| formula | symmetry | case | theory | remark | result | experimental value |
|---|---|---|---|---|---|---|
| TiNi5Si | P4/mmm | Co substituting for Ni (12-fold site), 1 in 20 | DFT-LDA | - | electronic density of states near the Fermi level (within about 0.4 eV) 0.243 states/eV per atom | - |
| InGaN2 | Cc | neutral Ga vacancy (site 2 of 2), 32-atom cell | HSE | - | calculated largest energy gap near the Fermi level 0.742 eV; calculated E_gap (HOMO-LUMO) 0.742 eV; net spin magnetization integrated over the cell 3 Bohr magnetons; highest spin magnetic moment among all atomic sites 0.579 Bohr magnetons | In0.5Ga0.5N (alloy, wurtzite, P63mc): band gap 1.75 eV (film, 295 K, optical absorption) |
| ZnHgS2 | #33 | Cl on the S site (site 1 of 2), 1/16 substitution | r²SCAN | - | unit-cell parameter a 6.908 angstrom; b-axis lattice constant 8.062 angstrom; c-axis lattice parameter 6.611 angstrom; average distance from the impurity site to the 4 nearest atoms 2.750 angstrom; ΔV/V (per-atom volumes) 2.207 % | - |
| Nb4GeC2Sb | #187 | - | r²SCAN | - | unit-cell parameter a 3.321 angstrom; c-axis lattice parameter 12.70 angstrom; mass density 8.080 g/cc; average distance from each atom to its closest neighbor 2.367 angstrom; shortest interatomic distance 2.213 angstrom | - |
| Sn3GeRuP4 | #1 | - | GGA-PBEsol | - | volume per atom 20.7 A^3/atom | - |
| Ti2VSi3 | Amm2 | neutral Si vacancy (site 2 of 3), 36-atom cell | r2SCAN+D3(BJ)-ATM | - | electronic density of states near the Fermi level (within about 0.4 eV) 0.650 states/eV per atom | - |
| ZrTl2F6 | #164 | (10-10) facet, 21.0-Å-thick slab | r²SCAN | - | surface energy 0.15 J m-2 | - |
| Hg2CdMgSe4 | #2 | - | GGA-PBEsol | - | hole conductivity effective mass (directional harmonic mean) 0.608 m_0; formation energy referenced to the C2/c phases of MgHgSe2 and CdHgSe2 3.031 meV atom⁻¹ | - |
| Ta4NbTe4 | I4/m | - | r²SCAN | doubtful: it relaxed to a cell whose proportions differ from the given one's by over 8% | bulk elastic modulus 60 GPa | - |
| TiScN | #62 | - | HSE | - | electronic density of states near the Fermi level (within about 0.4 eV) 0.511 states/eV per atom | - |
| ZrNiSi2 | Cmcm | (001) surface, 3.8 Å film | GGA-PBEsol | - | electronic density of states near the Fermi level (within about 0.2 eV) 0.654 states/eV per atom | - |
| SnVS4 | #12 | 2D sheet, 1-layer slab | rVV10 | - | formation enthalpy -0.56 eV per atom | - |
| In9Y2Mg | #123 | neutral missing In atom (site 1 of 4), vs. pure elements, 24 atoms/cell | PET-MAD-S 1.6 (machine-learned potential) | - | ΔEf 0.46 eV | - |
| ZrBr2Cl | #38 | neutral missing Cl atom, supercell of 32 atoms | SCAN+rVV10 | - | calculated E_gap (HOMO-LUMO) 0.000 eV | - |
| magnesium hafnate | #148 | - | DD-r2SCANH | - | calculated largest energy gap near the Fermi level 7.983 eV; calculated E_gap (HOMO-LUMO) 7.983 eV | - |
| Sn2TiZrS8 | #10 | Te on the S site (next to 2 Sn and 1 Zr), 1/16 substitution | r2SCAN+D3(BJ) | - | unit-cell parameter a 6.377 angstrom; b-axis lattice constant 3.623 angstrom; c-axis lattice parameter 11.91 angstrom; average distance from the impurity site to the 3 nearest atoms 2.875 angstrom; ΔV/V (per-atom volumes) 3.384 % | - |
| MnNbTaB4 | #44 | - | HSE | doubtful: it includes the strain energy of another functional's geometry | formation enthalpy -0.66 eV per atom | - |
| MgCd3Zn2Se6 | P3m1 | neutral Zn-on-Cd antisite (site 1 of 3), 48-atom cell | HSE | - | average nearest-neighbor outward relaxation at the defect site -0.141 angstrom; largest host-atom relaxation distance 0.174 angstrom | - |
| Zn2MgP2 | #164 | - | GGA-PBEsol | - | conduction-band effective mass 0.21 m_0 | - |
| SnSb4Te7 | #164 | Pb on the Sb site (site 1 of 2), 1/12 substitution | optB86b-vdW | doubtful: it includes the strain energy of another functional's geometry | substitution energy -0.35 eV | - |
| Sr5Se4Te | #87 | (001) facet, 6.3-Å-thick slab | r²SCAN | - | calculated smallest direct gap 2.867 eV | - |
| InCu4Tb | #216 | Ag on the Cu site, 1/16 substitution | GGA-PBEsol | - | electronic density of states near the Fermi level (within about 0.4 eV) 1.144 states/eV per atom; spin polarization near EF -84.51 %; net spin magnetization integrated over the cell 24.01 Bohr magnetons; highest spin magnetic moment among all atomic sites 5.879 Bohr magnetons | - |
| GaZnRu2Sc4 | #166 | - | HSE | - | electronic density of states near the Fermi level (within about 0.4 eV) 0.418 states/eV per atom | - |
| Mn2SCl2 | #12 | neutral S-on-Cl antisite defect, vs. pure elements, 30 atoms/cell | rVV10 | - | ΔEf 1.34 eV | - |